First-principles data

## Zr2MoN3 (P-3m1)
SevenNet-l3i5 (machine-learned potential) results
cell volume per atom: 12 Å³ per atom

## VHfGe2 (R-3m)
DFT-PBE results
cell volume per atom: 18 Å³ per atom

## ordered TaAs0.5P0.5 (Imm2), under uniaxial strain of +1% in the [010] direction
MACE-MPA-0 (machine-learned potential) results
cell volume per atom: 17 Å³ per atom

## Ag2Na3 (P4/mmm)
PET-OMAD-S (machine-learned potential) results
cell volume per atom: 24 Å³ per atom

## alpha-Si3N4 (P31c), +1.5% biaxial strain in the (0001) plane
PET-OMAD-S (machine-learned potential) results
cell volume per atom: 11 Å³ per atom
measured: unstrained Si3N4 (P31c): volume 10.49 Å³/atom (diffraction)

## BiCuSeCl2 (Cmcm), +0.8% (001) biaxial strain
r2SCAN+D3(BJ) results
cell volume per atom: 23 Å³ per atom

## β-NiZn (Pm-3m)
DFT (LDA) results
cell volume per atom: 11 Å³ per atom
measured: volume 12.30 Å³/atom (diffraction)

## Ag5PS4Cl2 (Amm2)
DFT-r2SCAN results
cell volume per atom: 22 Å³ per atom
measured: volume 21.53 Å³/atom (diffraction)